1. rubidium potassium cadmium oxide (RbKCdO₂) (space group I4mm, tetragonal), (100) surface, 8.0 Å film: DFT-r2SCAN electron affinity 1.3 eV
2. Mg₃HfPd₄ intermetallic (space group I4/mmm, tetragonal): DFT-r2SCAN density of states within about 0.4 eV of the Fermi level 0.502 states/eV per atom
3. TaNb2WC3 (space group R3m): AM05 density of states within about 0.4 eV of the Fermi level 0.441 states/eV per atom
4. In2B2PAs3 (space group Cm), neutral As-on-B antisite (site 1 of 2), 32-atom cell, from the pure elements: DFT-PBEsol formation energy 0.0 eV
5. ordered WS₁.₄Se₀.₆ (space group Cm, monoclinic): r2SCAN+D3(BJ) mean spacing of the layers 6.334 Å
6. RbKNaCuF₆ (space group F-43m, cubic): r2SCAN+SOC magnetic moment 0.2 μB per atom
7. Ni5As2 (space group C2/c), neutral Ni vacancy (13-fold site), 28-atom cell, Ni-rich: mBEEF (remark: doubtful: it includes the strain energy of another functional's geometry) formation energy 0.5 eV
8. Hf₅RuRh₄ intermetallic, (110) thin film, about 9 Å thick, with Ni for the outermost Rh: HISS work function 3.9 eV
9. Mg5In4Al (space group P4/mmm): MS-PBEl (remark: doubtful: it includes the strain energy of another functional's geometry) formation energy -0.1 eV per atom
10. HfVS₂Se₂, Bi_V in a sheet, 1 in 6: DFT-r2SCAN lattice constant a 3.611 Å, lattice constant b 6.230 Å, height between the outermost atoms 3.185 Å, mean distance from the doped site to its 6 nearest neighbours 2.812 Å, change in area per atom 3.570 %
11. Ag₂TeI₆ (space group R-3, rhombohedral): TASK (remark: doubtful) electron effective mass 3.25 electron masses
12. Y₄ScAu₅ intermetallic (space group P4/mmm, tetragonal), (110) surface, 4.9 Å film: DFT-r2SCAN surface energy 1.1 J/m²
13. imiterite (Ag2HgS2) (space group P21/c), (010) surface, 11.8 Å film: PBEsol+D3(BJ) ionization energy 5.3 eV
14. LaCoC (space group P21/c), (010) surface, 12.5 Å film: DFT-PBEsol density of states within about 0.2 eV of the Fermi level 0.526 states/eV per atom
15. BeHgGeSe₄ (space group I-4, tetragonal), Sb_Ge, 1 in 5: MS-B86bl net spin moment of the cell 0.925 μB, largest spin moment on one atom 0.120 μB
16. zinc indium sulfide (ZnIn₂S₄), Cd_In (4-fold site) in a sheet, 1 in 8: DFT-r2SCAN (remark: doubtful) work function 5.9 eV
17. La5CuBi3 (space group P63/mcm), Ca substituting for La (8-fold site), 1 in 20: DFT-r2SCAN (remark: doubtful: the cells may differ in a second way, such as a distortion that only some of them made, so their differences needn't come from the stated change) density of states within about 0.4 eV of the Fermi level 0.951 states/eV per atom
18. SnSb₂Te₄ (space group R-3m, rhombohedral), Pt_Sb, 1 in 8: r2SCAN+rVV10 substitution energy 0.5 eV
19. rhodium aluminum boride (Rh₆Al₂B) (space group Fm-3m, cubic), (111) surface, 9.0 Å film: DFT-HSE06 (remark: doubtful) density of states within about 0.2 eV of the Fermi level 0.392 states/eV per atom
20. ordered PbSe₀.₂₅Te₀.₇₅ (space group Pm, monoclinic), neutral Se_Te (site 1 of 3), 32-atom cell, from the pure elements: TM (remark: doubtful: it includes the strain energy of another functional's geometry) formation energy -0.1 eV
21. ordered Mg₀.₂₅Cd₀.₂₅Zn₀.₅O (space group I-4, tetragonal), Ga_Cd, 1 in 5: DFT-r2SCAN (remark: doubtful) substitution energy -1.3 eV
22. PtNi₃Cu₂Al₄ intermetallic (space group P3m1, trigonal), (11-20) surface, 8.0 Å film: vdW-DF3-opt2 work function 4.9 eV
23. Mg2Zr6Co3Ru5 (space group Pm): DFT-PBEsol formation energy -0.4 eV per atom
24. CuHg2BS4 (space group I-4), (100) surface, 13.6 Å film: DFT-r2SCAN mean distance to the nearest neighbour 2.105 Å, distance between the film's outermost nuclei 14.08 Å, shortest distance between two atoms 1.836 Å
25. MnCoNi₆ intermetallic (space group C2/m, monoclinic), neutral Co_Mn, 32-atom cell, from the pure elements: DFT-r2SCAN formation energy 0.6 eV
26. Ba₅Ga₅Sn intermetallic (space group P-6m2, hexagonal): DFT-r2SCAN lattice constant a 6.034 Å, lattice constant c 10.90 Å; vs experimental value: a = 5.995, c = 10.86 Å (diffraction)
27. Ta₂NbSi₃C₆ (space group P3m1, trigonal): DFT-HSE06 density of states within about 0.4 eV of the Fermi level 0.159 states/eV per atom
28. hexagonal KLiSO₄, P_O (2-fold site), 1 in 24: vdW-DF-cx calculated widest gap near the Fermi level 3.520 eV, calculated gap between filled and empty levels 0.000 eV
29. K₅HBr₄ (space group I4/mmm, tetragonal), Cs_K (next to 6 Br), 1 in 15: LAK (remark: doubtful: it includes the strain energy of another functional's geometry) substitution energy 0.3 eV
30. Ca2Au3InAl4 (space group P-4m2), neutral In-on-Au antisite (5-fold site), 30-atom cell, from the pure elements: r2SCAN+SOC (remark: doubtful: it includes the strain energy of another functional's geometry) formation energy 1.5 eV
31. gold indium antimonide (Au₄In₃Sb) (space group I4/mmm, tetragonal), neutral Va_Au (next to 5 In and 1 Sb), 32-atom cell, from the pure elements: PET-MAD-S 1.6 (machine-learned potential) formation energy 0.5 eV
32. CrMnSb₂O₈ (space group Cmmm, orthorhombic), neutral Heᵢ, 24-atom cell: DFT-PBEsol (remark: not the ground state; doubtful: the moment doesn't fit the electron count, so bands are partly filled on this k-mesh) density of states within about 0.4 eV of the Fermi level 0.235 states/eV per atom, spin polarisation near the Fermi level 47.22 %, net spin moment of the cell 13.29 μB, largest spin moment on one atom 3.129 μB